DFT results

According to hybrid DFT (HSE06), orthorhombic Cs2NiMoSe4 (Fddd, #70) has a calculated band gap E_g of 1.36 eV. At the r²SCAN+U level, SrAg2FeF8 (P2/m) shows a hole effective mass along [010] of 5.6 mₑ and an effective mass of holes in the [101] direction of 11 mₑ. At the DFT (r2SCAN) level, cubic TiNiAuZn (F-43m, #216) shows a formation energy per atom of -0.32 eV/atom. At the hybrid DFT (HSE06) level, triclinic C22H22N2O6 (P-1, #2) shows a calculated band gap E_g of 4.79 eV. At the DFT (r2SCAN) level, trigonal Mg3ZrCu8 (P3m1, #156) shows a D(E_F) of 0.56 per eV per atom. At the DFT (r2SCAN) level, triclinic TlSi3BO8 (P-1, #2) shows a hull distance of 5 meV per atom, an atomization energy per atom of 6.17 eV/atom, a crystallographic density D_x of 4.26 g/cm3 and a SOC-corrected formation energy of -2.689 eV/atom. According to r²SCAN+rVV10, monoclinic Tl3Nd2ErSe6 (C2/m, #12) has a NN Er–Se separation of 2.85 Å, a NN Nd–Se separation of 2.95 Å and a NN Tl–Se separation of 3.27 Å. At the r²SCAN+rVV10 level, monoclinic Tl3CeCl7 (Cm, #8) shows an average QTAIM atomic volume of Tl of 30.9 Å^3, an average QTAIM atomic volume of Ce of 17.7 Å^3 and an average QTAIM atomic volume of Cl of 30.2 Å^3. According to DFT (r2SCAN), SiO2 (P-1) has a volume of 19.4 Å³/atom. When SiO2 (P3121) is measured, the volume is 12.62 Å³/atom (diffraction). According to DFT (r2SCAN), tetragonal BaBi2Al4O12 (I4/m, #87) has an elastic stiffness C16 of 28.5 GPa. At the DFT (r2SCAN) level, orthorhombic Cu5Zn7In (Imm2, #44) shows a plasma frequency of 5.21 eV, a Fermi velocity v_F (rms) of 9.36 ×10⁵ m/s, a product of electrical resistivity ρ and carrier mean free path λ of 18.1 ×10⁻¹⁶ Ω m², a plasma frequency along the direction where it is lowest of 5.09 eV, a largest intraband plasma frequency of 5.29 eV and a product of resistivity and electron mean free path along the most favourable axis of 17.8 ×10⁻¹⁶ Ω m². At the DFT (r2SCAN) level, orthorhombic Hf6NbRh5 (Immm, #71) shows a D(E_F) of 0.64 per eV per atom.